Calculated properties

DD-r2SCANH+SOC gives InSb3S6 in Cmc21 a calculated maximum gap around the Fermi energy of 1.927 eV and a calculated highest occupied to lowest unoccupied eigenvalue gap of 1.927 eV.

GW (G0W0 from r2SCAN) predicts that a neutral O interstitial in Na3POS3 in Cmc21 (32-atom cell) has a calculated maximum gap around the Fermi energy of 5.093 eV and a calculated highest occupied to lowest unoccupied eigenvalue gap of 5.093 eV.

DD-r2SCANH predicts that ZrO2 in Pca21 has a calculated maximum gap around the Fermi energy of 6.165 eV and a calculated highest occupied to lowest unoccupied eigenvalue gap of 6.165 eV. Measurements on ZrO2 (phase not stated) find a band gap of 5.8 eV (gate oxide).

GW (G0W0 from r2SCAN) gives Bi₂Ge₃O₉ in P6₃/m a calculated maximum gap around the Fermi energy of 5.226 eV and a calculated highest occupied to lowest unoccupied eigenvalue gap of 5.226 eV.

HSE06 hybrid DFT gives a Br-on-I substitution (site 3 of 3) in NbOI₃ (niobium(V) oxytriiodide) in C2 (8.33% Br doping) a calculated maximum gap around the Fermi energy of 1.572 eV and a calculated highest occupied to lowest unoccupied eigenvalue gap of 1.572 eV.

HISS predicts that a P-on-O substitution (site 3 of 3) in Ba₃La₄O₉ in R3 (1 out of 18) (remark: doubtful) has a calculated maximum gap around the Fermi energy of 1.629 eV.

OFR2 predicts that As₇Ga₆In in R3 has a calculated maximum gap around the Fermi energy of 0.466 eV and a calculated highest occupied to lowest unoccupied eigenvalue gap of 0.466 eV.

r2SCAN meta-GGA gives a Zn-on-vanadium substitution in MgO₃V in Cmcm (12.5% Zn doping) a calculated maximum gap around the Fermi energy of 0.897 eV and a calculated highest occupied to lowest unoccupied eigenvalue gap of 0.000 eV.

HSE06 hybrid DFT predicts that neutral antisite Ge on the P sublattice in Fr₂GeP₂ in Ibam (30-atom supercell) has a calculated maximum gap around the Fermi energy of 1.046 eV, a calculated highest occupied to lowest unoccupied eigenvalue gap of 1.046 eV, a total spin magnetic moment of the cell of 1 μ_B and a largest single-site spin moment (m_max) of 0.299 μ_B.

r2SCAN meta-GGA predicts that a F-on-O substitution (site 3 of 7) in K₂Mo₂O₇ (dipotassium dimolybdate) in P1̄ (1 out of 28) (remark: doubtful) has a calculated maximum gap around the Fermi energy of 2.417 eV.

HSE06 hybrid DFT predicts that an In-on-Si substitution (6-fold site) in Ge₂HfN₈Si₃ in C2/m (1 out of 6) (remark: doubtful) has a calculated maximum gap around the Fermi energy of 1.624 eV, a total spin magnetic moment of the cell of 1 μ_B and a largest single-site spin moment (m_max) of 0.199 μ_B.

r2SCAN0 predicts that a N-on-O substitution (next to 2 Pt) in Ca₂O₄Pt in Pbam (1 out of 16) has a calculated maximum gap around the Fermi energy of 3.554 eV, a calculated highest occupied to lowest unoccupied eigenvalue gap of 3.554 eV, a total spin magnetic moment of the cell of 1 μ_B and a largest single-site spin moment (m_max) of 0.690 μ_B.

rVV10 gives an Ag-on-Zr substitution in ZrS₃ (zirconium trisulphide) in P2₁/m (25% Ag doping) (remark: doubtful) a calculated maximum gap around the Fermi energy of 0.564 eV. As measured, undoped ZrS3 (ZrSe3 type, P21/m) has an optical gap of 2.08 eV (single crystal, indirect exciton gap, E perpendicular to b, optical absorption).

HSE06 hybrid DFT gives Ba₂NbO₆Tl in R3̄ a calculated maximum gap around the Fermi energy of 3.635 eV and a calculated highest occupied to lowest unoccupied eigenvalue gap of 3.635 eV.

r2SCAN meta-GGA predicts that an Al-on-Se substitution in α-BiClO₃Se (1 out of 4) has a calculated maximum gap around the Fermi energy of 3.085 eV and a calculated highest occupied to lowest unoccupied eigenvalue gap of 0.293 eV.

DFT (PBEsol) gives neutral antisite Zn on the Co sublattice in ZnCo₂O₄ (zinc cobaltite) in Fd3̄m (28-atom supercell) a calculated maximum gap around the Fermi energy of 0.442 eV and a calculated highest occupied to lowest unoccupied eigenvalue gap of 0.000 eV. Experiment gives ZnCo2O4 (Fd-3m) an optical gap of 2.26 eV (film, optical transmission).

r2SCAN meta-GGA gives Ru substituting for Ga in zinc-blende GaP in F-43m (1 in 27) (remark: doubtful: the moment doesn't fit the electron count, so bands are partly filled on this k-mesh) a calculated maximum gap around the Fermi energy of 0.451 eV and a calculated highest occupied to lowest unoccupied eigenvalue gap of 0.000 eV. When undoped GaP (sphalerite, F-43m) is measured, the band gap is 2.24 eV (298 K).

HSE06 hybrid DFT predicts that In4Ga3P7 in Cm has a calculated maximum gap around the Fermi energy of 1.464 eV and a calculated highest occupied to lowest unoccupied eigenvalue gap of 1.464 eV.

r2SCANh gives ordered Cd₀.₅Zn₀.₅Se₀.₂₅Te₀.₇₅ in Pm a calculated maximum gap around the Fermi energy of 1.780 eV and a calculated highest occupied to lowest unoccupied eigenvalue gap of 1.780 eV.

N12 gives a Ta-on-Ag substitution (5-fold site) in Ag₆O₈SSi in I4₁/amd (1 out of 12) a calculated maximum gap around the Fermi energy of 0.214 eV and a calculated highest occupied to lowest unoccupied eigenvalue gap of 0.000 eV.

HISS predicts that AcAlS₃ in C2/m has a calculated maximum gap around the Fermi energy of 3.230 eV and a calculated highest occupied to lowest unoccupied eigenvalue gap of 3.230 eV.

DFT (PBEsol) predicts that a Sn-on-Sc substitution in scandium orthoaluminate perovskite (1 out of 8) has a calculated maximum gap around the Fermi energy of 2.623 eV and a calculated highest occupied to lowest unoccupied eigenvalue gap of 0.090 eV.

N12-SX gives a neutral vacant Se site (site 2 of 3) in ordered CdS₀.₂Se₀.₆Te₀.₂ in Cm (30-atom supercell) a calculated maximum gap around the Fermi energy of 1.122 eV and a calculated highest occupied to lowest unoccupied eigenvalue gap of 1.122 eV.

r2SCAN+D3(BJ) predicts that Hf2PtS5Se in P3m1 has a calculated maximum gap around the Fermi energy of 0.847 eV and a calculated highest occupied to lowest unoccupied eigenvalue gap of 0.847 eV.